Simulation summary

## AlIn₃As₄ in #8, (001) in-plane biaxial strain of -1.5%, no out-of-plane cell relaxation
GGA-PBEsol results
remark: doubtful: the gap is so narrow that the bands may be inverted
hole effective mass mh* harmonically averaged over directions: 0.054 m_0

## rhombohedral lanthanum oxide fluoride
GGA-PBE results
cell volume per atom: 16.2 Å³/atom
experimental value: volume 15.96 Å³/atom (diffraction)

## AlGa₃P₄ in #8
MS2 results
hole effective mass mh* harmonically averaged over directions: 0.316 m_0

## InPdAu in #194
GGA-PBEsol results
cell volume per atom: 17.2 Å³/atom